ZnTi2B2 (Cmmm) / r2SCAN meta-GGA / density of states at the Fermi level: 0.28 per eV per atom
Ti2Au6In (C2/m) / r2SCAN meta-GGA / C_abs/V of a small sphere in water (400–700 nm): 12 μm²/μm³ / C_abs/V of a small sphere in water (700–1350 nm): 4.1 μm²/μm³
Mn2TlLiCl6 (C2/c) / r2SCAN+U+rVV10 / lithium electric field gradient (Vzz): -0.05 ×10²¹ V/m² / EFG asymmetry (Li): 0.60 / absolute value of eQV_zz/h at the lithium nucleus: 0.049 MHz / highest NQR transition frequency for Li: 0.026 MHz / thallium electric field gradient (Vzz): -8.34 ×10²¹ V/m² / EFG asymmetry (Tl): 0.72
AlGa2Te3 (C2/m) / HSE06 hybrid DFT / calculated minimum direct band gap: 1.64 eV / calculated band gap in the presence of spin-orbit coupling: 1.57 eV / calculated lowest direct energy gap with spin–orbit effects: 1.57 eV
C9H13Cl2N3O4PtS (P-1) / r2SCAN+rVV10 / number of 2p electrons per nitrogen atom in filled states: 3.1 / mean energy of the filled nitrogen 2p states measured from the valence band edge: -6.55 eV / number of 1s electrons per hydrogen atom in filled states: 0.6 / mean energy of the filled hydrogen 1s states measured from the valence band edge: -6.45 eV / number of 5d electrons per platinum atom in filled states: 8.6 / mean energy of the filled platinum 5d states measured from the valence band edge: -2.26 eV
GaIrNiSc (I-4m2) / r2SCAN meta-GGA / scandium electric field gradient (Vzz): -0.42 ×10²¹ V/m² / EFG asymmetry (Sc): 0.00 / absolute value of eQV_zz/h at the scandium nucleus: 2.25 MHz / highest NQR transition frequency for Sc: 0.481 MHz / nickel electric field gradient (Vzz): -1.39 ×10²¹ V/m² / EFG asymmetry (Ni): 0.00
Ga2Pt3As (Cmcm) / r2SCAN meta-GGA / real part ε1 of the complex permittivity for 633 nm light: -6.2 / imaginary part of the dielectric constant at a wavelength of 633 nm: 13
Al3Cu2Hf2 (Cmcm) / r2SCAN meta-GGA / N(EF) with SOC: 0.43 per eV per atom / cohesive energy including spin-orbit coupling: 4.72 eV/atom
NiCaO3 (I4/mcm) / r2SCAN+U / density of states at the Fermi level: 0.23 per eV per atom
InNi5Se8 (F-43m) / HSE06 hybrid DFT / calculated energy gap for one spin direction: 1.57 eV
Cr4BiSe8 (R-3m) / r2SCAN meta-GGA / m(Bi): 0.04 μ_B
In2CrZr6 (P-62m) / r2SCAN meta-GGA / plasma energy ħω_p: 1.64 eV / root-mean-square Fermi velocity: 1.71 ×10⁵ m/s / ρ·λ: 34.3 ×10⁻¹⁶ Ω m² / ωp,min: 1.22 eV / maximum Drude plasma frequency: 2.27 eV / figure of merit ρλ along the optimal transport axis: 19.4 ×10⁻¹⁶ Ω m²
MgLi3Na3Br8 (R-3m) / r2SCAN + SOC / magnitude of the valence-band spin splitting: 0.00 meV / coefficient α of the SOC-induced valence-band spin splitting: 0.00 eV Å / spin splitting ΔCB: 0.00 meV / conduction band spin splitting parameter αc: 0.00 eV Å
Ga4Co2Sc3 (C2/m) / r2SCAN meta-GGA / cobalt electric field gradient (Vzz): 3.77 ×10²¹ V/m² / EFG asymmetry (Co): 0.81 / absolute value of eQV_zz/h at the cobalt nucleus: 38.3 MHz / highest NQR transition frequency for Co: 7.63 MHz
Zn2Rh3Nb (Cmmm) / r2SCAN meta-GGA / Nb–Rh nearest-neighbor distance: 2.58 Å / Rh–Zn nearest-neighbor distance: 2.60 Å
Cs2S2O8 (P21/c) / r2SCAN meta-GGA / volume per atom: 18.4 Å^3/atom; vs experimental value: volume 18.15 Å³/atom (diffraction)
NpRbCl6 (P-31c) / r2SCAN+U / ΔHf: -1.87 eV/atom
Au2BaAs2 (P21/m) / r2SCAN meta-GGA / ε″ (interband, 3 eV): 11 / ε″ (interband, 5 eV): 7.7
La4Si4I3 (C2/m) / r2SCAN+rVV10 / elastic stiffness C11: 75.9 GPa / elastic stiffness C12: 26.7 GPa / elastic stiffness C13: 30.3 GPa / elastic stiffness C22: 79.8 GPa / elastic stiffness C23: 39.1 GPa / elastic stiffness C33: 79.3 GPa
YbB2O4Cl (P-1) / r2SCAN meta-GGA / VB1–VB2 splitting in the spin channel of the VBM: 0.41 eV / depth of the opposite-spin valence-band top below the VBM: 0.06 eV
Co4IrGa5 (P4/mmm) / r2SCAN meta-GGA / magnitude of the Co spin magnetic moment with spin-orbit coupling: 0.75 μ_B
TaInOBr2Cl2 (C2) / r2SCAN+rVV10 / absolute value of eQV_zz/h at the chlorine nucleus: 14.1 MHz / highest NQR transition frequency for Cl: 7.60 MHz
In8Ir4Sr (I4/mmm) / r2SCAN meta-GGA / volume per atom: 20.1 Å^3/atom
Sn5GaMn6Hf (P-6m2) / r2SCAN meta-GGA / magnetic moment per atom: 0.00 μB/atom
Ru2TaTi3 (P4/mmm) / r2SCAN meta-GGA / ε″ (interband, 3 eV): 25 / ε″ (interband, 5 eV): 13
Pd2NiAs4 (C2/m) / r2SCAN meta-GGA / plasma energy ħω_p: 4.94 eV / root-mean-square Fermi velocity: 6.41 ×10⁵ m/s / ρ·λ: 14.0 ×10⁻¹⁶ Ω m² / ωp,min: 4.23 eV / maximum Drude plasma frequency: 5.76 eV / figure of merit ρλ along the optimal transport axis: 10.7 ×10⁻¹⁶ Ω m²
MoFe2Sr3O9 (C2/m) / r2SCAN+U / volume per atom: 12.2 Å^3/atom
Ca6Sb2ON (Fm-3m) / r2SCAN meta-GGA / Ca 3d partial density of states at the Fermi level per eV per Ca atom: 0.29 / Sb 5s partial density of states at the Fermi level per eV per Sb atom: 0.009 / Sb 5p partial density of states at the Fermi level per eV per Sb atom: 0.035 / O 2p partial density of states at the Fermi level per eV per O atom: 0.003 / N 2p partial density of states at the Fermi level per eV per N atom: 0.004
Sr4Pd2Ag5 (P2/m) / r2SCAN meta-GGA / resistivity–mean free path product along the worst axis: 26.3 ×10⁻¹⁶ Ω m²
NbCuO3 (P21/c) / r2SCAN meta-GGA / elastic stiffness C11: 252 GPa / elastic stiffness C12: 172 GPa / elastic stiffness C13: 150 GPa / elastic stiffness C22: 285 GPa / elastic stiffness C23: 146 GPa / elastic stiffness C33: 226 GPa
Ir2Ni3Co (Fddd) / r2SCAN meta-GGA / Ni–Ir nearest-neighbor distance: 2.53 Å / Co–Ir nearest-neighbor distance: 2.56 Å
AuAgCa4N2 (Amm2) / r2SCAN meta-GGA / mean Ca Bader volume: 13.9 Å^3 / mean Ag Bader volume: 29.9 Å^3 / mean Au Bader volume: 32.8 Å^3 / mean N Bader volume: 20.5 Å^3